Computed values

Task: estimate the mBEEF result for Al5CuTi (space group #8).
Answer: theoretical energy gap 0.00 eV

Q: What does PET-OMat-S (machine-learned potential) give for a (110)-oriented surface of GePtRh (space group #216) (4.1 Å film)?
A: The surface energy σ is 1.52 J m-2.

Task: estimate the r2SCAN result for a thin (11-20)-oriented layer of AuNiSbSn (about 10 Å thick (on the ordered crystal's own axes), with Ge for the outermost Sn).
Answer: electronic density of states near the Fermi level (within about 0.2 eV) 0.521 states/eV per atom

Q: What does r2SCAN give for AgCu5Zn4 (space group P4/mmm) (remark: doubtful)?
A: The electronic density of states near the Fermi level (within about 0.4 eV) is 0.227 states/eV per atom.

Q: What does evGW0@r²SCAN give for ordered Mg0.25Hg0.25Zn0.5Se (space group #121)?
A: The theoretical energy gap is 2.13 eV.

Task: estimate the r²SCAN+rVV10 result for Ni substituting for Fe in V2MoFe (space group P4/mmm) (1 in 8) (remark: doubtful: the cells may be in different spin or electronic states, so their differences needn't come from the stated change).
Answer: substitution energy E_sub -1.81 eV

Q: What does r2SCAN give for the neutral fluorine vacancy (site 2 of 2) in BiF6Rb3 (space group #146) (30-atom cell, from the pure elements)?
A: The defect formation enthalpy ΔH_f is 5.21 eV.

Task: estimate the MS1 result for ordered ZnGe0.5Si0.5As2 (space group #82).
Answer: volume 22.2 A^3/atom

Q: What does N12-SX give for the (100) surface of HgZn2S3 (space group Imm2) (7.8 Å film)?
A: The theoretical lowest direct band-gap energy E_dir is 2.787 eV.

Task: estimate the r²SCAN+rVV10 result for antimony replacing calcium (site 2 of 3) in ordered Sr0.25Ca0.75HfO3 (space group #6) (1 in 6).
Answer: net μ_spin per cell 1 μB and max. atomic spin moment m_s 0.182 μB

Task: estimate the r²SCAN+rVV10 result for tantalum replacing yttrium in Co2Ga2Y (space group #139) (1 in 5).
Answer: electronic density of states near the Fermi level (within about 0.4 eV) 0.604 states/eV per atom

Q: What does EAM (force field) give for Au?
A: The polycrystalline longitudinal elastic wave velocity v_l is 3.196 km/s, the polycrystalline shear wave velocity is 1.283 km/s and the Debye temperature derived from elastic moduli is 165.4 K.
Measurements on it find a longitudinal speed of sound of 3.24 km/s (polycrystal, 295 K), a transverse speed of sound of 1.2 km/s (polycrystal, 295 K) and a Debye temperature of 165 K (fcc).